Calculated properties

When neutral oxygen in an interstitial position in HfTi3N4 in Pm-3m (32-atom host supercell, chemical potentials taken from the elemental phases) is calculated with PBE (remark: doubtful: it includes the strain energy of another functional's geometry), the formation enthalpy is 1.40 eV.
We ran LDA on Co3Ni2Si10 in P-1 and found that its DOS within ~0.4 eV of EF is 0.207 states/eV per atom.
We ran PBE on the (11-20) surface of KLuF4 in R-3m (3.9 Å film) and found that its electron affinity (EA) is 1.33 eV.
We ran LDA on Co2FeSi in Fm-3m and found that its maximum local spin moment is 2.711 Bohr magnetons. In experiments on it, the ordered moment is 2.6 μB (L2_1 full Heusler, for Fe, 300 K, XMCD at L2).
We ran r2SCAN on the hexagonal cadmium telluride (10-10) surface (d_slab = 4.0 Å) and found that its theoretical minimum direct band gap is 2.143 eV. In experiments on CdTe (P63mc), the band gap is 1.47 eV (film, UV-Vis absorption).
We ran PBE on the Mg3Au (0001) surface in P63/mmc (d_slab = 4.3 Å) (remark: doubtful) and found that its DOS within ~0.2 eV of EF is 0.370 states/eV per atom.
We ran r2SCAN on HfTaNb2N4 in P3m1 (remark: doubtful: it includes the strain energy of another functional's geometry) and found that its E_form is -1.41 eV atom⁻¹.
We ran rev-vdW-DF2 on the neutral molybdenum vacancy (next to 6 Te) in Mo2STe3 in P3m1 (24-atom host supercell, chemical potentials taken from the elemental phases) and found that its formation enthalpy is 2.83 eV.